DFT results

ordered Cd₀.₅Zn₀.₅Te (R3m), I on the Te site (ITe) (next to 3 Cd and 1 Zn), 1 in 14
functional: PBE
a-axis lattice constant: 4.544 Å
lattice parameter c: 22.50 Å
average distance from the impurity site to the 4 nearest atoms: 3.033 Å
relative change in mean atomic volume: 2.163 %

SrCaTi2O6 (I-42m), La substituting for Ca, 1 in 4
functional: PBE
a-axis lattice constant: 5.500 Å
lattice parameter c: 7.894 Å
average distance from the impurity site to the 8 nearest atoms: 2.605 Å
relative change in mean atomic volume: 1.103 %

In5AlAs6 (P1), Mg substituting for In (site 2 of 5), 1 in 20
functional: r²SCAN
a-axis lattice constant: 4.247 Å
cell parameter along the b axis: 8.521 Å
lattice parameter c: 9.553 Å
average distance from the impurity site to the 4 nearest atoms: 2.581 Å
relative change in mean atomic volume: -0.338 %

ordered In₀.₅Ga₁.₅O₃ (Cm)
functional: PBE
a-axis lattice constant: 12.81 Å
cell parameter along the b axis: 3.177 Å
lattice parameter c: 6.010 Å

Cu₄InGa₃O₈ (P2/m), Pd on the Cu site (PdCu) (site 2 of 2), 12.5% Pd
functional: r²SCAN
a-axis lattice constant: 5.295 Å
cell parameter along the b axis: 3.039 Å
lattice parameter c: 11.58 Å
average distance from the impurity site to the 2 nearest atoms: 1.997 Å
relative change in mean atomic volume: 0.622 %

MnNiGe (P63/mmc), Al substituting for Ge, under -2% of biaxial strain in the (0001) plane (on the ordered crystal's own axes), 8.33% Al
functional: PBE
a-axis lattice constant: 4.003 Å
lattice parameter c: 5.315 Å
average distance from the impurity site to the 3 nearest atoms: 2.321 Å
relative change in mean atomic volume: -0.073 %

SnGeSSe (Pmc21)
functional: rev-vdW-DF2
a-axis lattice constant: 3.917 Å
cell parameter along the b axis: 4.492 Å
lattice parameter c: 11.03 Å
ρ_calc: 5.176 g/cm^3
avg. NN distance r_NN: 2.572 Å
mean interlayer d-spacing: 5.513 Å

TiO₂ (Fd3̄m)
functional: PBE
a-axis lattice constant: 8.394 Å

alpha-LiH₂N, C on the N site (CN), 25% C
functional: PBEsol
a-axis lattice constant: 4.978 Å
lattice parameter c: 10.36 Å
average distance from the impurity site to the 2 nearest atoms: 1.122 Å
relative change in mean atomic volume: 4.143 %

Li₃Ag₂F₅ (Immm)
functional: PBEsol
a-axis lattice constant: 2.873 Å
cell parameter along the b axis: 4.398 Å
lattice parameter c: 16.56 Å
ρ_calc: 5.263 g/cm^3
avg. NN distance r_NN: 2.042 Å
average distance from Ag to its 6 nearest neighbors: 2.469 Å

Ni₆GaSi (P4/mmm), Pt on the Ni site (PtNi) (next to 4 Ga and 8 Ni), 1 in 24
functional: PBEsol
a-axis lattice constant: 3.516 Å
lattice parameter c: 7.031 Å
average distance from the impurity site to the 12 nearest atoms: 2.562 Å
relative change in mean atomic volume: 1.706 %

Zn₃S₂Se (R3), Al on the Zn site (AlZn) (site 4 of 4), 1 in 12
functional: PBEsol
a-axis lattice constant: 6.712 Å
lattice parameter c: 18.99 Å
average distance from the impurity site to the 4 nearest atoms: 2.309 Å
relative change in mean atomic volume: 1.471 %

TiMoP₂ (Imm2)
functional: PBE
a-axis lattice constant: 3.207 Å
cell parameter along the b axis: 3.311 Å
lattice parameter c: 11.15 Å
ρ_calc: 5.772 g/cm^3
avg. NN distance r_NN: 2.466 Å
shortest interatomic distance: 2.449 Å

PbSnSeTe (R3m)
functional: PBEsol
a-axis lattice constant: 4.381 Å
lattice parameter c: 21.44 Å

anti-ReO3 Cu₃N
functional: PBEsol
a-axis lattice constant: 3.765 Å
lab value: a = 3.81 Å (D0_9)

TiNb2MoN4 (P-6m2)
functional: PBE
a-axis lattice constant: 2.901 Å
lattice parameter c: 11.43 Å
ρ_calc: 7.684 g/cm^3
avg. NN distance r_NN: 2.170 Å
shortest interatomic distance: 2.151 Å

HfZrSi₂O₈ (I4̄m2), Ta on the Hf site (TaHf), 1 in 4
functional: PBE
a-axis lattice constant: 6.664 Å
lattice parameter c: 6.001 Å
average distance from the impurity site to the 8 nearest atoms: 2.182 Å
relative change in mean atomic volume: -0.202 %

ordered AlP₀.₄As₀.₆ (R3m)
functional: r²SCAN
a-axis lattice constant: 3.956 Å
lattice parameter c: 48.45 Å
ρ_calc: 3.199 g/cm^3
avg. NN distance r_NN: 2.407 Å
shortest interatomic distance: 2.371 Å

Ag₅In₃ (P3̄m1), Zn on the Ag site (ZnAg) (site 2 of 3), 1 in 20
functional: PBE
a-axis lattice constant: 3.100 Å
lattice parameter c: 20.21 Å
average distance from the impurity site to the 12 nearest atoms: 2.974 Å
relative change in mean atomic volume: -0.586 %

M'-YTaO4 (P2/c)
functional: PBE
a-axis lattice constant: 5.147 Å
cell parameter along the b axis: 5.534 Å
lattice parameter c: 5.333 Å
ρ_calc: 7.346 g/cm^3
avg. NN distance r_NN: 1.990 Å
∠(a, c) of the conventional cell: 96.53 degrees
lab value: a = 5.109, c = 5.296 Å (powder, synchrotron X-ray diffraction, on the paper's own axes); YTaO4 (M' monoclinic, P2/c): density 7.55 g/cm³ (lightly doped phosphor)

HgCdSeTe (Pmm2)
functional: PBE
a-axis lattice constant: 4.557 Å
cell parameter along the b axis: 4.562 Å
lattice parameter c: 6.423 Å
ρ_calc: 6.462 g/cm^3
avg. NN distance r_NN: 2.756 Å
average distance from Te to its 4 nearest neighbors: 2.848 Å

WMoN2 (P3m1), O substituting for N (site 4 of 4), 25% O
functional: LDA
a-axis lattice constant: 2.793 Å
lattice parameter c: 11.71 Å
average distance from the impurity site to the 6 nearest atoms: 2.273 Å
relative change in mean atomic volume: 1.611 %

ordered Sn₀.₁₈₇₅Si₀.₁₈₇₅Ge₀.₆₂₅ (Imm2)
functional: PBE
a-axis lattice constant: 8.307 Å
cell parameter along the b axis: 8.312 Å
lattice parameter c: 11.76 Å

InGa2Al2As5 (Cm), Si substituting for Al (site 1 of 2), 1 in 6
functional: PBEsol
a-axis lattice constant: 7.087 Å
cell parameter along the b axis: 4.076 Å
lattice parameter c: 16.75 Å
average distance from the impurity site to the 4 nearest atoms: 2.423 Å
relative change in mean atomic volume: -0.027 %